Calculated properties

Calculations on NaBaBi in P-62m (+1.5% biaxial strain parallel to (0001)) with HSE06@PBE yield a calculated electronic band gap of 0.82 eV.
Calculations on CaGd2OS3 in Pnma with PBE+U yield a net magnetic moment μ of 2.00 Bohr magnetons per atom.
Calculations on W2MoSi6 in C222 (-0.5% biaxial strain parallel to (010)) with PBEsol yield a strain energy per atom of 1.150 meV/atom and an average in-plane stress (tensile positive) of -2.691 GPa.
Calculations on CdSnO2 in P4/nmm (under an applied pressure of 1.5 GPa) with optB88-vdW yield a hole effective mass (harmonic mean over directions) of 0.843 m_e.
With PBEsol, we obtain for SiO2 in Pccn a mean atomic volume of 13.8 Å³ per atom. Experiment gives SiO2 (P3221) a volume of 12.58 Å³/atom (298 K, diffraction).
With PBEsol, we obtain for Ba2TiSnO6 in P4/mmm (under an applied pressure of 4 GPa) a mean atomic volume of 13.1 Å³ per atom.
Calculations on PbBiFeTiO6 in Imm2 (-1.5% biaxial strain parallel to (100)) with LDA yield a maximum site-projected spin moment of 4.010 Bohr magnetons.
Calculations on HfTe5 in Cmcm (+2% (010) biaxial strain, out-of-plane dimension fixed) with PBE yield a calculated electronic band gap of 0.00 eV. As measured, unstrained HfTe5 (Cmcm) has a band gap of 0.01 eV (single crystal, 4.2 K, magneto-infrared Landau level spectroscopy).
With PET-MAD-S 1.6 (machine-learned potential), we obtain for GeSi2O6 in C222 (under uniaxial strain of +2% in the [001] direction) a mean atomic volume of 14.6 Å³ per atom.
Calculations on LaNdH6 in R-3m with LDA yield a mean atomic volume of 9.6 Å³ per atom.
Calculations on HfZrO4 in P-4m2 with PBE (remark: doubtful) yield an εs of 137.7. Experiment gives Hf0.5Zr0.5O2 (alloy, Pca21) a static permittivity of 33.66 (at 100 kHz, 12 nm ALD ferroelectric film between TiN electrodes, annealed at 500 °C, from butterfly-shaped voltage sweep, capacitance-voltage).
Calculations on YSc2InN4 in R3m with PBE yield an εs of 56.0.
Calculations on CsSrF3 in R-3c with PET-MAD-S 1.6 (machine-learned potential) yield a mean atomic volume of 21.5 Å³ per atom.
Calculations on GeSi2N4 in Pm (under uniaxial strain of -2% in the [001] direction) with HSE06@PBE yield a calculated direct band gap of 5.237 eV.
Calculations on Au6SnSb in Pmm2 with PBE yield an average DOS within approximately ±0.2 eV of the Fermi level of 0.324 states/eV per atom.
Calculations on In2Ga2SSe3 in P3m1 (at 1 GPa) with r²SCAN yield a calculated electronic band gap of 1.04 eV.